Computed values

With SevenNet-0 (machine-learned potential), we obtain for monoclinic Mg2Nb2O7 [C2/m] (remark: without LO-TO splitting) a highest-frequency Γ mode without LO–TO splitting of 891 cm^-1.
With GGA-PBEsol, we obtain for tetragonal BaSrSn2N4 [I-4] (+1% axial strain along [110] at fixed cross-section) (remark: without LO-TO splitting) a highest-frequency Γ mode without LO–TO splitting of 645 cm^-1.
With PBEsol+U, we obtain for hexagonal BaCdOS [P63mc] (remark: without LO-TO splitting) a highest-frequency Γ mode without LO–TO splitting of 512 cm^-1.
With HSE, we obtain for trigonal TlIrTe2 [P-3m1] (remark: without LO-TO splitting) a highest-frequency Γ mode without LO–TO splitting of 186 cm^-1.
Calculations on NbCoGa2 [P4/mmm] (on the lattice of VCoGa2) with r²SCAN (remark: without LO-TO splitting) yield a highest-frequency Γ mode without LO–TO splitting of 301 cm^-1.
With SevenNet-0 (machine-learned potential), we obtain for trigonal CdZn5S4Te2 [P3m1] (remark: without LO-TO splitting) a highest-frequency Γ mode without LO–TO splitting of 288 cm^-1.
With HSE06+D3(BJ), we obtain for trigonal Sn2HfS3Se3 [P3m1] (remark: without LO-TO splitting) a highest-frequency Γ mode without LO–TO splitting of 348 cm^-1.
Calculations on tetragonal Al2TeSe4 [I4/m] with DFT-LDA (remark: without LO-TO splitting) yield a highest-frequency Γ mode without LO–TO splitting of 410 cm^-1.
Experiment gives CaWO4 (I41/a) a highest zone-centre phonon of 910 cm⁻¹ (spontaneous Raman). With PET-OMAD-S (machine-learned potential), we obtain for tetragonal calcium wolframate [I41/a] (remark: without LO-TO splitting) a highest-frequency Γ mode without LO–TO splitting of 898 cm^-1.
With r²SCAN, we obtain for rhombohedral LiCa2AgF6 [R3] (remark: without LO-TO splitting) a highest-frequency Γ mode without LO–TO splitting of 423 cm^-1.
Calculations on Pb3ZnSe4 [I-42m] with SevenNet-0 (machine-learned potential) (remark: without LO-TO splitting) yield a highest-frequency Γ mode without LO–TO splitting of 164 cm^-1.
Measurements on Si0.5Ge0.5 (diamond-type random alloy, Fd-3m) find a highest zone-centre phonon of 490 cm⁻¹ (film, 300 K, Raman scattering). Calculations on trigonal ordered Si0.5Ge0.5 [P3m1] (under 4.5 GPa) with GGA-PBEsol (remark: without LO-TO splitting) yield a highest-frequency Γ mode without LO–TO splitting of 427 cm^-1.
With r²SCAN, we obtain for monoclinic sodium dititanate [C2/m] (remark: without LO-TO splitting) a highest-frequency Γ mode without LO–TO splitting of 913 cm^-1.
Calculations on tetragonal PbTe3 [P4/mmm] with WC (remark: without LO-TO splitting) yield a highest-frequency Γ mode without LO–TO splitting of 134 cm^-1.
With PET-MAD-S 1.6+D3(BJ) (machine-learned potential), we obtain for monoclinic Cu2CdSiSSe3 [Cm] (uniaxial [100] strain of +1.6%) (remark: without LO-TO splitting) a highest-frequency Γ mode without LO–TO splitting of 449 cm^-1.
Calculations on SrAg2PbS4 [I-42m] with GGA-PBEsol (remark: without LO-TO splitting) yield a highest-frequency Γ mode without LO–TO splitting of 317 cm^-1.